compound; symmetry; system; measured; theory; remark; result
Hf5C2Ge2Sn; R3m; -; -; PET-MAD-S 1.6 (machine-learned potential); without LO-TO splitting; top optical phonon 697 cm-1
MoRu; P-6m2; at 2.5 GPa; -; r2SCAN; -; lowest optical phonon at the zone centre (negative if imaginary) 128.8 cm⁻¹
TaVS5; I4mm; -; -; PBEsol; -; energy of formation -0.4 eV/atom
BiSbTe3; -; two-dimensional crystal; -; HSE06; -; electron affinity 4.2 eV
GaI3O9; P63; (0001) biaxial strain, ε = +3.6%; -; PBE; -; "energy relative to the unstrained cell 6.764 meV/atom; mean in-plane stress, positive in tension 2.110 GPa"
HfTiWN3; P3m1; -; -; PW91; -; energy of formation -1.1 eV/atom
BaPd5; P6/mmm; +6.75% [11-20]/[1-100] shear strain; -; LDA; -; theoretical band gap 0.0 eV
NaSbF4 (sodium tetrafluoroantimonate(III)); R-3m; -; NaSbF4 (P21/c): density 3.85 g/cm³ (calculated from measured unit cell, X-ray cell); r2SCAN; -; "lattice constant a 3.996 Å; lattice constant c 18.27 Å; density 4.352 g/cm³; mean distance to the nearest neighbour 2.275 Å"
Ag5CuSn2; Pm; -; -; r2SCAN; -; volume 18 Å³/atom
CsOs2O6; Fd-3m; at 3 GPa; -; r²SCAN+D3(BJ)+SOC; -; volume 14 Å³/atom
InBNAs; P-6m2; -; -; PET-OMat-S+D3(BJ) (machine-learned potential); -; energy of formation 0.5 eV/atom
ferroelectric LiNbO3; R3c; -; volume 10.55 Å³/atom (diffraction); PET-OMAD-S (machine-learned potential); -; volume 11 Å³/atom